Computed values

* rhombohedral ordered NdTe0.5Se0.5 (R3m): r2SCAN+rVV10 elongation of the equilibrium shape 1.02, flatness of the equilibrium shape 1, share of the equilibrium shape on its main form of face 60 %, mean surface energy of the equilibrium shape 0.89 J/m², formation energy of a 5 nm particle -1.717 eV per atom, sphericity of the equilibrium shape 0.90
* triclinic Be8Cd8Si16BiAs31 (P1): r2SCAN, without spin-orbit coupling, averaged at 300 K, over all directions mean hole mass 0.47 mₑ
* orthorhombic AgZnGaTe3 (C222): r2SCAN+rVV10 energy of formation -0.4 eV per atom
* monoclinic Y2ZrO5 (P2_1/c): PBEsol ΔSCF, scaled to measurement estimated energy of Ce³⁺'s lowest 4f-5d absorption 2.91 eV
* tetragonal Sc5GeTe4 (I4/m), (310) surface: r2SCAN+rVV10 surface energy 0.6 J/m²
* orthorhombic Na5TlF8 (Immm): r2SCAN+rVV10 energy of formation -2.7 eV per atom
* rhombohedral ordered NaBr0.5Cl0.5 (R-3m), (21-34) surface: r²SCAN surface energy 0.3 J/m²
* tetragonal YFe2Ge2 (I4/mmm), (001) surface: r²SCAN (remark: on the Y side of (001), with the saddle 0.47 eV below the gas) barrier to splitting gaseous H2O in r2SCAN 0.00 eV